We ran r2SCAN meta-GGA on the (1 0 0) CaB2C2 surface [No. 140] (slab thickness = 5.3 Å) and found that its IP is 4.8 eV. We ran HSE06 hybrid DFT on Al4CdSbAs2PSe [No. 6] and found that its ΔEf is -0.6 eV/atom. When a sheet of Ta2BSe2 [R-3m] (3 layers) is calculated with r2SCAN+D3(BJ), the ⟨dNN⟩ is 2.418 angstrom, the vertical distance between the top and bottom atoms is 23.90 angstrom and the average interlayer spacing is 9.001 angstrom. When La2Zn2SiGe [C2221] is calculated with HSE06 hybrid DFT, the density of states within about 0.4 eV of the Fermi energy is 0.416 states/eV per atom. When the (1 0 0) SnCs2Cl2At2 surface [No. 139] (slab thickness = 11.1 Å) is calculated with DFT (PBEsol), the CBM depth below vacuum is 3.0 eV. We ran r2SCAN meta-GGA on the (10-10) Al3PtCo2Zr3 surface [No. 189] (slab thickness = 6.0 Å) and found that its density of states within about 0.2 eV of the Fermi energy is 0.981 states/eV per atom. We ran HISS on FePd4Co3Pt [Cm] and found that its density of states within about 0.4 eV of the Fermi energy is 0.301 states/eV per atom, its spin polarisation near the Fermi level is -39.99 % and its highest spin moment of any atom is 3.502 Bohr magnetons. When Bi2BaB2O7 [No. 155] is calculated with MACE-MPA-0+D3(BJ) (machine-learned potential), the ΔEf is -2.2 eV/atom. We ran HSE06 hybrid DFT on InYNa2Se4 [No. 10] and found that its lattice constant a is 7.038 angstrom, its unit cell dimension b is 4.048 angstrom, its lattice parameter c is 7.391 angstrom, its density is 4.710 g/cm3, its ⟨dNN⟩ is 2.858 angstrom and its average nearest-neighbor distance around In (CN = 6) is 2.793 angstrom. We ran rMS-RPBEl on the (1 0 0) Pt4Rh4W surface [No. 139] (slab thickness = 8.2 Å) (remark: doubtful: it includes the strain energy of another functional's geometry) and found that its surface formation energy is 2.6 J m⁻². When neutral antisite aluminum on the titanium sublattice (next to 6 Al, 4 Pd and 4 Ti) in Al2Pd2Ti3 [No. 166] (28-atom supercell) is calculated with DFT (PBEsol), the density of states within about 0.4 eV of the Fermi energy is 0.885 states/eV per atom, the spin polarisation near the Fermi level is 4.32 %, the total spin magnetic moment of the cell is 4.534 Bohr magnetons and the highest spin moment of any atom is 0.807 Bohr magnetons. We ran r2SCAN+SOC on the (0 1 0) ZnRu6V5 surface [No. 65] (slab thickness = 12.6 Å) and found that its surface formation energy is 2.8 J m⁻². When the (1 0 0) AuAsTe surface [No. 12] (slab thickness = 11.9 Å) is calculated with optB86b-vdW, the work function φ is 4.8 eV. When the (0 0 1) TaRhO4 surface [No. 13] (slab thickness = 7.7 Å) is calculated with r2SCAN meta-GGA, the surface formation energy is 1.9 J m⁻². When substitutional iodine on the tellurium site in HfTe4 [No. 15] (1 in every 24 substituted) is calculated with r2SCAN meta-GGA, the density of states within about 0.4 eV of the Fermi energy is 0.219 states/eV per atom. When the (0 1 0) double perovskite OsScCa2O6 surface (slab thickness = 8.4 Å) is calculated with HISS (remark: not the ground state), the IP is 6.4 eV. When D019 Co3Ti is calculated with MEAM (force field), the cell volume per atom is 12 Å3/atom. Experimentally, Co3Ti (Pm-3m) has a volume of 11.38 Å³/atom (diffraction). We ran N12-SX on the (1 1 0) Mg3Ba surface [No. 225] (slab thickness = 16.5 Å) and found that its work function φ is 2.4 eV. We ran PBEsol+SOC on the (0001) surface of CrAl3 [P63/mmc] (4.5 Å film) and found that its surface formation energy is 1.3 J m⁻². When the (1 1 0) NiRu4Zr5 surface [No. 123] (slab thickness = 9.1 Å) is calculated with r2SCAN meta-GGA, the work function φ is 4.2 eV. We ran HSE06 hybrid DFT on the (0 1 0) CdPb2SSe2 surface [No. 44] (slab thickness = 8.9 Å) and found that its calculated minimum direct band gap is 1.402 eV. When Y6Zn3SiGe2 [C2/m] is calculated with r2SCAN meta-GGA, the cell volume per atom is 22 Å3/atom. We ran r2SCAN meta-GGA on NiZr2GeSi [No. 12] and found that its cell volume per atom is 16 Å3/atom. When ThSiSe [No. 139] is calculated with r2SCAN+D4 (remark: doubtful), the density of states within about 0.4 eV of the Fermi energy is 0.159 states/eV per atom. We ran HSE06 hybrid DFT on monoclinic tungsten diphosphide and found that its calculated band gap is 0.0 eV. In the lab, WP2 (Cmc21) shows a band gap of 0 eV (a metal, no gap). We ran HSE06 hybrid DFT on Sc substituting for Ti (11-fold site) in Ti2Si3 [Fmmm] (1 in 12) (remark: doubtful: it includes the strain energy of another functional's geometry) and found that its substitution energy E_sub is -0.2 eV. We ran HSE06+D3(BJ) on InAlSe2 [No. 8] and found that its calculated band gap is 1.9 eV. We ran HSE06 hybrid DFT on Ge substituting for V in Y2V2O7 [Fd-3m] (1 in 8) (remark: doubtful: it includes the strain energy of another functional's geometry) and found that its substitution energy E_sub is 2.5 eV. We ran HSE06 hybrid DFT on GaAl2C [P63/mmc] (remark: doubtful) and found that its density of states within about 0.4 eV of the Fermi energy is 0.149 states/eV per atom. We ran TM on a neutral Ga-on-Ir antisite in IrZnGa4 [I4/mcm] (24-atom cell, from the pure elements) (remark: doubtful: it includes the strain energy of another functional's geometry) and found that its energy of formation is 1.4 eV. When CaSr3Ba2O6 [No. 5] is calculated with r2SCAN meta-GGA (remark: doubtful), the electron effective mass m* is 0.52 m0. We ran DFT (PBEsol) on neutral antisite iridium on the niobium sublattice in RhIr2Nb [No. 123] (32-atom supercell) and found that its density of states within about 0.4 eV of the Fermi energy is 0.652 states/eV per atom.